First-principles data

[vdW-DF2] Tl4Ta2S11 [P-1]: volume per atom = 29 Å³ per atom [observed: volume 25.74 Å³/atom (diffraction)]
[SCAN] scheelite-type hafnium germanate: volume per atom = 10 Å³ per atom [observed: volume 10.34 Å³/atom (diffraction)]
[HSE06+D3] EuAuSb [P63/mmc]: volume per atom = 25 Å³ per atom [observed: volume 26.70 Å³/atom (diffraction)]
[LAK] stibnite diantimony trisulfide: volume per atom = 28 Å³ per atom [observed: volume 24.41 Å³/atom (diffraction)]
[SCAN] Heusler Ru2TiSn [Fm-3m]: volume per atom = 15 Å³ per atom
[rVV10] lacunar spinel GaV4Se8 [F-43m]: volume per atom = 21 Å³ per atom [observed: volume 20.02 Å³/atom (diffraction)]
[HSE06+D3] DyNiSb [F-43m]: volume per atom = 20 Å³ per atom [observed: volume 20.92 Å³/atom (diffraction)]
[revPBE] A15 Cr3Ga [Pm-3n]: volume per atom = 12 Å³ per atom [observed: volume 12.58 Å³/atom (diffraction)]
[vdW-DF2] Heusler Ru2MnGa [Fm-3m]: volume per atom = 14 Å³ per atom
[RPBE] elemental lead [Fm-3m]: volume per atom = 33 Å³ per atom [observed: volume 30.33 Å³/atom (diffraction)]
[r2SCAN+rVV10] C15 NbCr2 [Fd-3m]: volume per atom = 14 Å³ per atom [observed: volume 14.13 Å³/atom (diffraction)]
[AM05] Sc5Ga3 [P63/mcm]: volume per atom = 20 Å³ per atom
[B3LYP] L12 FePt3: volume per atom = 15 Å³ per atom [observed: volume 14.42 Å³/atom (diffraction)]
[HSEsol] KSb5S8 [Pc]: volume per atom = 25 Å³ per atom
[r2SCAN-L] calcium diiodide [P-3m1]: volume per atom = 42 Å³ per atom
[optB86b-vdW] δ′-LiAl3 [Pm-3m]: volume per atom = 16 Å³ per atom
[DFT-r2SCAN] EuSe2 [I4/mcm]: volume per atom = 26 Å³ per atom
[rVV10] alpha-disodium molybdate: volume per atom = 14 Å³ per atom [observed: volume 13.50 Å³/atom (298 K, diffraction)]
[DFT-PBE] CsYHgSe3 [Cmcm]: volume per atom = 33 Å³ per atom [observed: volume 30.65 Å³/atom (153 K, diffraction)]
[optB86b-vdW] cubic Laves phase lanthanum dialuminide: volume per atom = 22 Å³ per atom
[revTPSS] fcc palladium monohydride: volume per atom = 8 Å³ per atom [observed: volume 8.12 Å³/atom (diffraction)]
[DFT-PBE] BaNd2ZnO5 [I4/mcm]: volume per atom = 15 Å³ per atom [observed: volume 14.72 Å³/atom (diffraction)]
[r2SCAN+D3] farringtonite magnesium orthophosphate: volume per atom = 12 Å³ per atom [observed: volume 12.18 Å³/atom (diffraction)]
[r2SCAN+D3] empressite (AgTe): volume per atom = 26 Å³ per atom [observed: volume 25.74 Å³/atom (diffraction)]
[MS2] erbium trichloride [C2/m]: volume per atom = 32 Å³ per atom
[BLYP] beta-cobalt monoaluminide: volume per atom = 12 Å³ per atom
[r2SCAN+rVV10] zincblende copper monochloride [F-43m]: volume per atom = 19 Å³ per atom [observed: volume 19.90 Å³/atom (diffraction)]
[PET-OMat (a learned potential that was trained on PBE), at its own relaxed structure and not DFT's] alpha-stannous selenide: volume per atom = 28 Å³ per atom [observed: SnSe (Fm-3m): volume 27.27 Å³/atom (diffraction)]
[r2SCANh] monoclinic bismuth iron molybdate: volume per atom = 14 Å³ per atom
[MS2] RbPSe6 [Pca21]: volume per atom = 30 Å³ per atom [observed: volume 28.92 Å³/atom (293 K, diffraction)]
[OFR2] C54 TiSi2 [Fddd]: volume per atom = 14 Å³ per atom [observed: volume 14.14 Å³/atom (diffraction)]
[DFT-r2SCAN] cubic spinel trigermanium tetranitride: volume per atom = 10 Å³ per atom